First-principles data

Within GGA-PBEsol, orthorhombic Pd3Cs2Se4 in Fddd, #70 (in the unit cell of Rb2Pd3Se4) is found to have an average distance from each atom to its closest neighbor of 2.699 angstrom and an average Cs-site bond length (17 nearest neighbors) of 3.792 angstrom.

Within GGA-PBEsol, Hf3Nb2Cr3N8 in Pm (+4.5% biaxial strain in the (100) plane, other dimensions held) is found to have an average distance from each atom to its closest neighbor of 2.145 angstrom, a distance from chromium to the closest atom in its first coordination shell of 2.079 angstrom and a maximum first-shell bond length around chromium of 2.257 angstrom.

SiGe in Cm was studied in GGA-PBEsol, where its directionally averaged hole effective mass (harmonic mean) equals 0.128 m_e.

tetragonal Pt3Fe in P4/mmm, #123 was studied in RPBE, where its density of states N(E) averaged over approximately E_F ± 0.4 eV equals 0.875 states/eV per atom and its largest local spin magnetic moment μ_spin equals 3.366 Bohr magnetons. As measured, Pt3Fe (phase not stated) has an ordered moment of 3.3 μB (for Fe).

InB2As3 in P-6m2 (at 2 GPa) was studied in PBE+D3(BJ), where its density of states N(E) averaged over approximately E_F ± 0.4 eV equals 0.292 states/eV per atom.

Within GGA-PBEsol, γ-TiAl in P4/mmm is found to have a volume per atom of 15.9 Å3/atom.

Within r2SCAN meta-GGA, monoclinic Ni2LuO4 in C2/m, #12 is found to have a largest local spin magnetic moment μ_spin of 1.580 Bohr magnetons.

cubic CdHgPtGd in F-43m, #216 (uniaxially strained by +2.4% along [111]) was studied in SevenNet-l3i5 (machine-learned potential), where its elastic strain energy equals 1.025 meV per atom and its uniaxial tensile stress (negative in compression) equals 0.545 GPa.

Within CHGNet 0.3.0 (machine-learned potential), a sheet of ordered Zr0.5Hf0.5PCl is found to have an average two-dimensional elastic modulus E_2D of 37.02 N/m.

Within GGA-PBEsol, hexagonal Cu2Li in P6/mmm, #191 is found to have a min. optical phonon freq. at Γ (imag. as negative) of -86.99 cm^-1.

Within HSE06 hybrid DFT, a sheet of Ge2Sb2S5 is found to have a computed band gap E_g of 0.98 eV.

Within GGA-PBEsol, orthorhombic ordered Ge0.5Sn0.5O2 in Cmmm, #65 is found to have a computed band gap E_g of 0.93 eV.

Within optB86b-vdW, hexagonal Pb3Y5 in P6_3/mcm, #193 (biaxially strained by +1% in the (10-10) plane) is found to have a density of states N(E) averaged over approximately E_F ± 0.4 eV of 0.690 states/eV per atom.

Within GGA-PBEsol, a sheet of ordered In0.5Ga0.5S0.25Se0.75 (isotropic in-plane strain of -1.5%) is found to have a m_e* of 0.22 m_e.

Within GGA-PBEsol, rhombohedral AgLi in R-3m, #166 is found to have a density of states N(E) averaged over approximately E_F ± 0.2 eV of 0.329 states/eV per atom and a Fermi-surface average of v_F of 10.16 10⁵ m/s.

orthorhombic AlOCl (aluminum oxychloride) in Pmmn, #59 was studied in DFT-LDA (remark: doubtful), where its directionally averaged hole effective mass (harmonic mean) equals 1.625 m_e.

trigonal ordered In0.25Ga0.75Te0.5Se0.5 in P3m1, #156 was studied in vdW-DF-cx, where its Voigt–Reuss–Hill shear modulus equals 14.43 GPa, its VRH Young's modulus equals 36.63 GPa, its elastic constant C11 equals 73.73 GPa, its elastic constant C12 equals 22.90 GPa and its elastic constant C13 equals 10.10 GPa.

Within PET-OMat-S (machine-learned potential), WSiC2 in P3m1 (+1.5% biaxial strain in the (0001) plane) is found to have a volume per atom of 12.0 Å3/atom.

Within HSE06@PBE, zinc-blende boron phosphide is found to have a computed band gap E_g of 1.96 eV. As measured, it has a band gap of 2.0 eV (298 K).

SnMoSe4 in P2/m was studied in rev-vdW-DF2, where its ΔH_f equals -0.33 eV per atom.

Within GGA-PBEsol, tetragonal TiNbHf2O8 in P-42m, #111 (remark: doubtful: the run may have ended in a false, metastable or unconverged electronic or spin state) is found to have a density of states N(E) averaged over approximately E_F ± 0.4 eV of 0.369 states/eV per atom and a largest local spin magnetic moment μ_spin of 0.000 Bohr magnetons.

Within MACE-MPA-0 (machine-learned potential), monoclinic Ta2ZrCaO8 in C2, #5 (biaxially strained by -1.5% in the (100) plane) is found to have an elastic strain energy of 5.547 meV per atom and a direction-averaged in-plane stress σ_ip (positive for tension) of -5.023 GPa.

Within HSE06@PBE, monoclinic ordered Ge0.375Si0.625 in Cm, #8 (at p = 6 GPa) is found to have a computed band gap E_g of 0.78 eV.

Within r2SCAN meta-GGA, L10 FePt (at p = 1.5 GPa) is found to have a magnetic moment per atom of 0.00 μ_B/atom. In experiments on FePt (P4/mmm) at ambient pressure, the net moment is 1.7 μB/atom.

AgHgIn6 in P-6m2 (-1.5% biaxial strain in the (0001) plane, other dimensions held) was studied in PET-MAD-S 1.6 (machine-learned potential) (remark: doubtful: it relaxed to a cell whose proportions differ from the given one's by over 8%), where its elastic strain energy equals 3.509 meV per atom and its direction-averaged in-plane stress σ_ip (positive for tension) equals -1.641 GPa.

orthorhombic Ni5CoMn2 in Pmmm, #47 was studied in PET-OMat-S (machine-learned potential) (remark: without LO-TO splitting), where its highest optical phonon frequency at Γ equals 286 cm^-1.

Within GGA-PBE, Zn3S2Se in P3m1 is found to have a directionally averaged hole effective mass (harmonic mean) of 0.332 m_e.

Within MACE-MPA-0 (machine-learned potential), trigonal CuMgSrP2 in P3m1, #156 is found to have a ΔH_f of -0.69 eV per atom.

Within GGA-PBEsol, monoclinic ordered Hf0.5Ti0.5VO4 in Cm, #8 (biaxially strained by +1.2% in the (010) plane) is found to have a magnetic moment per atom of 0.17 μ_B/atom.

hexagonal K4GeCS6 in P-62m, #189 was studied in PBE+D3(BJ), where its m_e* equals 1.14 m_e.

tetragonal ordered Hf0.5Zr0.5O2 in I4_1/a, #88 (uniaxially strained by +1.2% along [001]) was studied in GGA-PBEsol (remark: doubtful), where its directionally averaged hole effective mass (harmonic mean) equals 1.226 m_e.

trigonal Pt2Rh in P-3m1, #164 (biaxially strained by +2.25% in the (0001) plane) was studied in GGA-PBE (remark: without LO-TO splitting), where its highest optical phonon frequency at Γ equals 197 cm^-1.